At the PET-MAD-S 1.6 (machine-learned potential) level, AlCu3Ga2Te6 in #8 (ordered Cm structure with 33% unlike-atom pairs) shows an energy difference ΔE with respect to the P31m ordered configuration of 5.035 meV/atom.

At the WC level, Cl2CrH4O2 in #12 (up-up-down magnetic order) shows a highest spin magnetic moment among all atomic sites of 2.984 Bohr magnetons and an energy relative to the ferromagnetically initialized state of -12.83 meV per Cr atom.

At the GGA-PBEsol level, Mn5Ni7 in Cmmm (remark: doubtful) shows a frequency of the lowest Γ-point optical mode (negative values denote imaginary frequencies) of 119.0 cm⁻¹.

According to PET-OMat-S (machine-learned potential), AlCoIrNi in #47 has a shear modulus (VRH average) of 74.90 GPa, a Hill-averaged Young's modulus of 200.1 GPa, a Poisson's ratio (Voigt–Reuss–Hill average) of 0.336, an isotropic aggregate VP of 5.177 km s⁻¹, a S-wave velocity of the polycrystalline material of 2.576 km s⁻¹ and a Debye characteristic temperature from elastic data of 371.9 K.

According to GGA-PBEsol, BaPbHgO2Cl2 in Cm has an average electron effective mass of 0.80 m0.

Measurements on SrVO3 (Pm-3m) find a volume of 11.35 Å³/atom (diffraction). According to revTPSS, cubic SrVO3 in Pm-3m (remark: doubtful) has a volume of 11.4 Å³/atom.

At the r2SCAN meta-GGA level, Ba5Cd5Zn in #38 (ε_biax = +1% in the (001) plane) shows a density of states within about 0.4 eV of the Fermi energy of 0.866 states/eV per atom, an elastic strain energy of 0.772 meV/atom and an average in-plane stress (σxx + σyy)/2 (tensile > 0) of 0.367 GPa.

According to HSE06 hybrid DFT, S2Se2V5 in #12 has a volume of 14.4 Å³/atom.

Experimentally, unstrained SiSe2 (Ibam) has a volume of 28.25 Å³/atom (diffraction). At the HSE06+D3 level, SiSe2 (silicon(IV) selenide) in #164 (ε_biax = +1.5% in the (0001) plane) shows a volume of 22.1 Å³/atom.

At the WC level, ZrAgZn in P-62m shows a density of states within about 0.2 eV of the Fermi energy of 0.825 states/eV per atom.

At the HISS level, As6Mo2NbTa in #8 (at 6 GPa) shows a volume of 17.0 Å³/atom.

According to GGA-PBEsol, FeHf3Ir2 in #123 (ε_biax = -1.2% in the (001) plane) has an electron spin polarization in an energy window around EF of 20.89 %, a highest spin magnetic moment among all atomic sites of 1.052 Bohr magnetons, an elastic strain energy of 4.068 meV/atom and an average in-plane stress (σxx + σyy)/2 (tensile > 0) of -2.467 GPa.

At the HSE06 hybrid DFT level, Hg3STe2 in C2 (C2 order with 38% unlike pairs) shows a calculated energy band gap of 1.55 eV.

According to r2SCAN meta-GGA, CMoSiTi in #160 has a ΔHf of -0.44 eV/atom.

At the rMGGAC level, CH4N2Se in #26 shows a calculated lowest direct band-gap energy E_dir of 3.693 eV.

Experimentally, CO2 (Pa-3) has a volume of 14.82 Å³/atom (150 K, diffraction). According to GAM, carbon dioxide phase V has a volume of 7.7 Å³/atom.

At the PBEsol+DMFT level, C2Sc2Ti in #12 shows a largest screened d-shell local moment in the paramagnetic phase of 0.036 Bohr magnetons, a largest equal-time local magnetic moment of any d shell of 1.519 Bohr magnetons and a QP mass enhancement of 1.050.

According to HISS, VCr7 in I4/mmm (at 2 GPa) has a density of states within about 0.2 eV of the Fermi energy of 0.406 states/eV per atom.

According to GGA-PBEsol, InAl3P4 in Amm2 (-2% biaxial strain in the (100) plane) has a calculated energy band gap of 1.27 eV.

At the LAK level, pyrite-type platinum dinitride shows a hole effective mass (harmonic mean over directions) of 0.279 m0.

At the HISS+SOC level, Cd2PbSSe2 in #44 shows a volume of 30.6 Å³/atom.

At the GGA-PBEsol level, HgLi2S2SnTe2 in #42 (remark: doubtful: it relaxed to a cell whose proportions differ from the given one's by over 8%) shows an average electron effective mass of 0.21 m0.

According to MACE-MPA-0 (machine-learned potential), Co11Si5 in Pm-3m (remark: without LO-TO splitting) has a highest phonon wavenumber at q = 0 (without LO–TO splitting) of 363 cm⁻¹.

According to WC, Cd3MgS3Se in #25 has a calculated energy band gap of 0.00 eV.